Within WC, Ba2CaOsO6 in Fm-3m, No. 225 ((111) in-plane biaxial strain of -0.5%) (remark: not the ground state) is found to have a net moment of 0.2 μB/atom.
Within GW (G0W0 from PBE), ordered Ga0.5Al0.5P0.5As0.5 in R3m, No. 160 ((11-20) in-plane biaxial strain of +1%) is found to have a calculated band gap of 1.8 eV.
GdTaP2Cl2 in R-3m, No. 166 was studied in DFT-PBE, where its lattice constant a equals 4.680 Å, its lattice constant c equals 20.91 Å, its density equals 5.917 g/cm³ and its mean distance to the nearest neighbour equals 2.592 Å.
tetragonal lanthanum oxychloride ((100) in-plane biaxial strain of +1.5%) was studied in PBEsol+D3(BJ) (remark: doubtful), where its hole mass (harmonic mean over directions) equals 1.008 m_e.
Within DFT (LDA), IrCo2Cu2Al10 in P4mm, No. 99 ((001) in-plane biaxial strain of +1%) is found to have a calculated band gap of 0.0 eV.
Within DFT-PBEsol, Zn4S3O in Cm, No. 8 ((010) in-plane biaxial strain of -1.2%) is found to have a mean electron mass of 0.17 m_e.
SrPbRu2O6 in I-42m (+0.5% biaxial strain in the (110) plane) was studied in MACE-MPA-0 (machine-learned potential), where its energy relative to the unstrained cell equals 0.434 meV/atom and its mean in-plane stress, positive in tension equals 1.087 GPa.
Hf2Ag in Cmmm, No. 65 was studied in DFT-PBE, where its energy of formation equals 0.1 eV/atom.
Within rev-vdW-DF2, GeSi3C3Sn in P3m1 (at 2 GPa) is found to have a density of states within about 0.4 eV of the Fermi level of 0.155 states/eV per atom.
ordered Sn0.5Si0.5O2 in F-43m, No. 216 (constrained to the TiSiO4 lattice) was studied in DFT-HSE06, where its calculated smallest direct gap equals 5.520 eV.
Within PBE0@PBE, HfSnO4 in Pnc2, No. 30 is found to have a calculated smallest direct gap of 5.227 eV.
Heusler Ni2ZnGe (at a pressure of 3 GPa) was studied in DFT-PBE, where its volume equals 12 Å³/atom.
BaTiO3 in I4/m (+1% biaxial strain in the (001) plane) was studied in DFT-PBE, where its volume equals 16 Å³/atom. In the lab, unstrained BaTiO3 (R3m) shows a volume of 12.84 Å³/atom (diffraction).
Within PET-OMat-S (machine-learned potential), Ta2WCo9 in R3m, No. 160 (uniaxial strain ε = +0.75% along [11-20]) is found to have a volume of 12 Å³/atom.
NaAgS in Pnma, No. 62 (at a pressure of 8 GPa) was studied in DFT-PBE, where its volume equals 17 Å³/atom.
rock-salt lanthanum monoselenide was studied in DFT-PBE, where its bulk modulus equals 69 GPa. Experimentally, it has a bulk modulus of 74 GPa (powder, synchrotron X-ray diffraction in a diamond anvil cell).
Within PW91, IrPtO4 in Cmmm, No. 65 is found to have a density of states within about 0.2 eV of the Fermi level of 0.664 states/eV per atom.
Ba2TiSnO6 in Fm-3m, No. 225 was studied in DFT-PBEsol, where its density equals 6.715 g/cm³, its mean distance to the nearest neighbour equals 2.160 Å, its lattice constant a equals 8.100 Å and its mean distance from the Ba site to its 12 nearest neighbours equals 2.864 Å.
cubic perovskite AlBiO3 in Pm-3m, No. 221 (at a pressure of 2.5 GPa) was studied in PBEsol+D3, where its volume equals 10 Å³/atom.
InCo3BiS2 in R-3m, No. 166 ((0001) in-plane biaxial strain of +3%) was studied in DFT-PBEsol, where its strain normal to the (0001) plane equals -1.671 %.
Hf4CrCN4 in R3m (on the lattice of Hf4TiCN4) was studied in DFT-r2SCAN, where its density of states within about 0.2 eV of the Fermi level equals 0.238 states/eV per atom, its spin polarisation near the Fermi level equals -6.57 % and its largest spin moment on one atom equals 2.538 μB.
In6TeSSe4 in Cm was studied in optB88-vdW, where its calculated band gap equals 0.6 eV.
Sn3S5Se in P3m1 was studied in PET-OMAD-S+D3(BJ) (machine-learned potential), where its volume equals 21 Å³/atom.
Within SevenNet-0 (machine-learned potential), AgCd in Pm-3m, No. 221 is found to have an energy of formation of 0.0 eV/atom. Experimentally, it has a formation enthalpy of -10.9 kJ/mol (298 K).
ordered W0.75Mo0.25Se2 in Pmm2, No. 25 ((010) in-plane biaxial strain of +1%) was studied in GFN1-xTB (tight binding), where its energy relative to the unstrained cell equals 2.285 meV/atom and its mean in-plane stress, positive in tension equals 1.855 GPa.
Within DFT-r2SCAN, GeZnO2 in P3m1, No. 156 is found to have a volume of 15 Å³/atom.
NaLaTi2O6 in P4/mmm was studied in DFT-PBE (remark: doubtful), where its mean electron mass equals 0.64 m_e.
Within DFT (LDA), Al3PAsSb in P3m1, No. 156 is found to have a lattice constant a of 4.053 Å, a lattice constant c of 9.971 Å, a density of 3.613 g/cm³ and a mean distance to the nearest neighbour of 2.436 Å.
WTaRh3Al7 in P312, No. 149 was studied in DFT-PBE (remark: doubtful), where its density of states within about 0.4 eV of the Fermi level equals 0.663 states/eV per atom.
Within r2SCAN+rVV10, L11 NiCu in R-3m, No. 166 (at a pressure of 2 GPa) is found to have a calculated band gap of 0.0 eV.
Within r2SCAN+rVV10, zirconium monobromide in R-3m, No. 166 is found to have a calculated band gap of 0.0 eV.
Within DFT-PBEsol, CuGaO2 in Pna21 (-0.5% biaxial strain in the (100) plane) is found to have an energy relative to the unstrained cell of 0.352 meV/atom and a mean in-plane stress, positive in tension of -0.976 GPa.